## Rh₂B in Pnnm
DFT-PBEsol results
volume: 11.7 Å³ per atom

## CuAuTiHf in P4mm
MACE-MPA-0 (machine-learned potential) results
volume: 16.9 Å³ per atom

## Sn₂Ag₂Ba in Fmmm
DFT-r2SCAN results
volume: 27.0 Å³ per atom
measured: Sn2Ag2Ba (I4/mmm): volume = 26.26 Å³/atom (diffraction)

## Zr2Ni3 in Cmce
DFT-PBEsol results
volume: 14.9 Å³ per atom